Q: What does DFT-r2SCAN give for Cs2PbCl4 (C2/m)?
A: The atomic volume is 35.3 A^3/atom.

Q: What does r²SCAN+D3(BJ)-ATM give for C12H8O4S4 (C2221, #20) (-2.4% isotropic strain within the (001) plane)?
A: The atomic volume is 10.5 A^3/atom.
In experiments on unstrained C12H8O4S4 (C2221), the volume is 11.22 Å³/atom (293 K, diffraction).

Task: estimate the DFT-r2SCAN result for ordered Sn2CTe0.5Se0.5 (P-6m2, #187) (P = 9 GPa).
Answer: atomic volume 18.6 A^3/atom

Task: estimate the DFT-PBEsol result for Ni3Ru (Pm-3m, #221).
Answer: atomic volume 11.1 A^3/atom

Q: What does DFT-PBEsol give for N5Sc4Zr (I4/m, #87) (-0.5% isotropic strain within the (100) plane)?
A: The atomic volume is 11.2 A^3/atom.

Q: What does PET-OMat-S+D3(BJ) (machine-learned potential) give for HgNa4P2 (R-3m, #166)?
A: The atomic volume is 25.1 A^3/atom.
Measurements on it find a volume of 26.32 Å³/atom (diffraction).

Task: estimate the PET-MAD-S 1.6+D3(BJ) (machine-learned potential) result for xenon (P63/mmc, #194).
Answer: atomic volume 58.3 A^3/atom

Q: What does DFT-PBEsol give for As2HfMn2 (I4/mmm, #139)?
A: The atomic volume is 14.6 A^3/atom.

Task: estimate the vdW-DF3-opt1 result for Bi4Cd3Cu4Pb (P-43m, #215).
Answer: atomic volume 22.9 A^3/atom

Q: What does r²SCAN-L give for CuNiPdSn (Pmmm, #47)?
A: The atomic volume is 14.5 A^3/atom.

Q: What does r²SCAN+D3(BJ) give for silicon monophosphide (P63mc, #186)?
A: The atomic volume is 17.7 A^3/atom.
When SiP (Cmc21) is measured, the volume is 20.64 Å³/atom (293 K, diffraction).

Q: What does AM05 give for BaCa2Sn (Cmcm, #63) (-0.8% isotropic strain within the (001) plane)?
A: The atomic volume is 38.2 A^3/atom.